[PBE] hexagonal As1 Ca4 O3 Rb1 in No. 187 (remark: without LO-TO splitting): highest zone-center phonon = 480 cm⁻¹
[LDA] zinc-blende InN, -4.5% biaxial strain in the (001) plane, other dimensions held (remark: without LO-TO splitting): highest zone-center phonon = 560 cm⁻¹; vs experiment: InN (F-43m): highest zone-centre phonon = 457 cm⁻¹ (film, Raman scattering)